Simulation summary

We ran rVV10 on a 2D slab of ordered In$_{0.5}$Ga$_{0.5}$S in P6$_3$mc (number of layers: 3) and found that its electron band mass is 0.20 m_e.
When ScNbO4 in I-4m2 is calculated with PBE (remark: doubtful), the electron band mass is 0.48 m_e.
When a Hf-on-Y substitution (20-fold site) in BCo$_4$Y in P6/mmm (1/6 substitution) is calculated with r²SCAN, the N(E) within ~0.4 eV of E$_F$ is 0.794 states/eV per atom, the spin polarisation in the vicinity of the Fermi level is -55.91 % and the highest spin moment of any atom is 1.762 Bohr magnetons.
We ran PET-MAD-S 1.6 (machine-learned potential) on the neutral Te vacancy (site 4 of 4) in In$_2$Te$_3$ in Immm (in the indium-rich limit, using a cell of 30 atoms) and found that its energy of formation is -1.1 eV.
When BaHfO$_6$SrZr in I$\bar{4}$ is calculated with PBE, the cell volume per atom is 14 Å³/atom.
When the (001) surface of MgGeO3 in C2/m (18.7 Å film) is calculated with HSE06@PBE, the computed min. direct gap is 4.423 eV. In experiments on bulk MgGeO3 (Pbca), the optical gap is 5.68 eV (polycrystal, 295 K, diffuse reflectance).
When La substituting for Sr (12-fold site) in Ruddlesden–Popper Sr3Ti2O7 in I4/mmm (1 in 12) is calculated with RPBE (remark: doubtful: it includes the strain energy of another functional's geometry), the energy of substitution is -0.9 eV.
When Mo$_4$Nb$_3$ in C2/m is calculated with PBE, the lattice parameter a is 10.23 Å, the b is 3.208 Å, the unit cell dimension c is 7.178 Å, the D$_{calc}$ is 9.430 g/cm3, the mean nearest-neighbor separation is 2.756 Å and the cell angle beta (conventional cell) is 97.87 deg.
We ran HSE06 on ordered Ba$_{1.5}$Sr$_{0.5}$S$_3$ in Imm2 and found that its computed electronic band gap is 2.4 eV.
When the (010) face of Ag$_2$GeS$_3$ in Cmc2$_1$ (10.4 Å thin film) is calculated with PET-MAD-S 1.6 (machine-learned potential), the E$_{surf}$ is 0.3 J/m^2.
We ran PET-OMAD-S (machine-learned potential) on neutral antisite In on the Sb sublattice in AlAsInSb in Pmm2 (vs. pure elements, 32 atoms/cell) and found that its energy of formation is 1.5 eV.
We ran MACE-MPA-0 (machine-learned potential) on C$_2$TiV in R$\bar{3}$m and found that its cell volume per atom is 9 Å³/atom.
We ran PBE on NOTa in C2/m and found that its shortest interatomic contact is 1.923 Å.
When the neutral I vacancy in NaCl-type INa (in the sodium-rich limit, using a cell of 32 atoms) is calculated with PET-OMat-S (machine-learned potential), the energy of formation is 0.3 eV.
When the (111) face of vacancy-ordered double perovskite Cl$_6$Rb$_2$Te in Fm$\bar{3}$m (18.3 Å thin film) is calculated with LDA (remark: doubtful: it includes the strain energy of another functional's geometry), the E$_{surf}$ is 0.1 J/m^2.
When a (11$\bar{2}$0)-cut slab of AlAs (approximately 9 Å thick, with Sb on the outermost As sites) is calculated with PBE, the computed electronic band gap is 0.0 eV.
We ran PBE on a Br-on-S substitution in Li$_2$S in Immm (biaxial ε$_∥$ = +3.6% on (110), doping level 1/8) and found that its lattice parameter a is 4.047 Å, its b is 4.177 Å, its unit cell dimension c is 5.907 Å, its average of the 8 shortest interatomic distances from the doping site is 2.753 Å and its relative change in mean atomic volume is 1.269 %.
We ran EAM (force field) on the (11$\bar{2}$0) face of CoFe$_3$NiPt in P3m1 (7.9 Å thin film) and found that its E$_{surf}$ is 2.1 J/m^2.
When neutral antisite Mo on the Se sublattice in MoSeTe in P$\bar{3}$m1 (biaxial ε$_∥$ = +1.2%, (0001) plane in the ordered lattice's basis, cell size 24 atoms) is calculated with rev-vdW-DF2, the computed HOMO-LUMO gap is 0.000 eV.
We ran PBEsol on a P-on-S substitution in a sheet of InS (with 5.56% phosphorus) and found that its E$_{vac}$ − E$_{VBM}$ is 6.1 eV.
When 1T-PtSe$_2$ in P$\bar{3}$m1 (at a (0001) biaxial strain of +2.4%) is calculated with GFN1-xTB (tight binding), the N(E) within ~0.4 eV of E$_F$ is 0.419 states/eV per atom.
We ran rev-vdW-DF2 on GeBiSb3Te7 in P3m1 and found that its lattice parameter a is 4.329 Å and its unit cell dimension c is 23.58 Å.
When the (110) surface of Li3PS2Se2 in Fmm2 (14.4 Å film) is calculated with HSE06@PBE (remark: doubtful: the step to a band edge, which was taken from another method's bands, may not hold here), the EA is 3.5 eV.
We ran r²SCAN on a 2D slab of PbSb$_2$Te$_4$ and found that its EA is 4.3 eV.
When a sheet of BN in Fmm2 (1 layer) is calculated with r2SCAN+rVV10, the EA is 0.9 eV. When BN (cubic, F-43m) is measured, the electron affinity is -0.3 eV.
When a Ga-on-Si substitution (site 4 of 4) in HfN$_4$Si$_2$ in Pm (with 25% gallium) is calculated with PBE, the net μ$_{spin}$ per cell is 0.995 Bohr magnetons and the highest spin moment of any atom is 0.180 Bohr magnetons.
We ran MACE-MPA-0 (machine-learned potential) on a Br-on-Se substitution (site 1 of 4) in ordered Hf$_{0.5}$Zr$_{0.5}$Se$_2$ in P$\bar{3}$m1 (1/24 substitution) (remark: doubtful: it includes the strain energy of another functional's geometry) and found that its energy of substitution is -0.4 eV.
We ran PBE on the (11$\bar{2}$0) face of AlBN$_2$ in P3m1 (8.6 Å thin film) and found that its EA is 2.4 eV.
We ran HSE06 on a 2D slab of S$_6$Sn$_2$Ti and found that its E$_{vac}$ − E$_{VBM}$ is 6.9 eV.
We ran PBEsol on Ga substituting for Si in HgSiN2 in R3m (1 in 7) and found that its lattice parameter a is 3.133 Å, its unit cell dimension c is 17.66 Å, its average nearest-neighbor distance at the doped site is 1.835 Å and its relative change in mean atomic volume is 1.040 %.
When the (001) face of ordered Hf$_{0.5}$Zr$_{0.5}$O$_2$ in P2$_1$/m (14.3 Å thin film) is calculated with PBEsol (remark: doubtful: the cells may differ in a second way, such as a distortion that only some of them made, so their differences needn't come from the stated change), the EA is 2.1 eV.
When the (010) surface of TaNbAsP in Imm2 (6.8 Å film) is calculated with r²SCAN, the mean nearest-neighbor separation is 2.505 Å, the geometric slab thickness excluding atomic radii is 5.580 Å and the shortest interatomic contact is 2.467 Å.